Computed values

Within PBEsol, CaMnSn (No. 129) is found to have a V/N of 23 Å³/atom. In experiments on CaMnSn (P4/nmm), the volume is 25.13 Å³/atom (diffraction).

Sn3Ge2Pb (No. 119) was studied in r2SCAN, where its formation enthalpy equals 0.1 eV/atom.

Ga2AlB2Sb5 (No. 160) was studied in r2SCAN (remark: without LO-TO splitting), where its highest phonon wavenumber at q = 0 (without LO–TO splitting) equals 569 1/cm.

Al3B2P3As2 (No. 160) was studied in r2SCAN, where its formation enthalpy equals -0.3 eV/atom.

Within LDA, Mg3PdZn2 (No. 123) is found to have a calculated bandgap of 0.0 eV.

Within PBEsol, Pt2AsTe (No. 187) (remark: without LO-TO splitting) is found to have a highest phonon wavenumber at q = 0 (without LO–TO splitting) of 172 1/cm.

Within r2SCAN, Li4Sr3SnGeN6 (No. 8) is found to have a lowest optical phonon frequency at Γ (imaginary shown as negative) of 48.08 1/cm, an ε∞ (isotropic average) of 5.207 and a mean long-wavelength refractive index of 2.282.

Within HSE06+D3(BJ), TaMo3Se7Te (P3m1) (at 4.5 GPa) is found to have a calculated bandgap of 0.0 eV.

Within r2SCAN, In4AlNSb4 (No. 160) is found to have a V/N of 30 Å³/atom.

W (Im-3m) was studied in r2SCAN, where its λe-ph equals 0.255 and its mean free path of electrons at 300 K equals 19.45 nm. When it is measured, the electron–phonon coupling constant is 0.26 (femtosecond pump-probe reflectivity).

Sn2Pb3Si3 (Amm2) was studied in r2SCAN, where its crystal density equals 6.289 g/cm3, its average nearest-neighbor distance ⟨dNN⟩ equals 2.622 Å, its lattice parameter along the a axis equals 4.449 Å, its cell length b equals 8.792 Å, its lattice constant c equals 12.74 Å and its mean bond length at the Sn site for 4-fold coordination equals 2.817 Å.

AlB2N3 (No. 44) (-1% uniaxial strain along [010]) was studied in HSE06, where its calculated bandgap equals 4.5 eV.

NbPd2Al (No. 123) was studied in PBEsol, where its bulk resistivity at room temperature equals 15 uOhm cm.

Within WC, BiMoN3 (No. 63) (-3% biaxial strain in the (001) plane) is found to have a V/N of 14 Å³/atom.

Within HISS, In5Al2P4As3 (No. 160) is found to have a V/N of 25 Å³/atom.

Sc6AlFeO2 (No. 225) was studied in PBEsol, where its bulk modulus equals 111 GPa.